DFT results

When pyrochlore Sc2Si2O7 in Fd-3m (-3% biaxial strain in the (111) plane) is calculated with rigid-ion Morse (force field), the average volume per atom is 10 A^3/atom. When unstrained Sc2Si2O7 (C2/m) is measured, the volume is 11.47 Å³/atom (diffraction).
When ilmenite-type zinc metastannate (biaxial ε∥ = -3%, (0001) plane) is calculated with r2SCAN meta-GGA, the average volume per atom is 11 A^3/atom.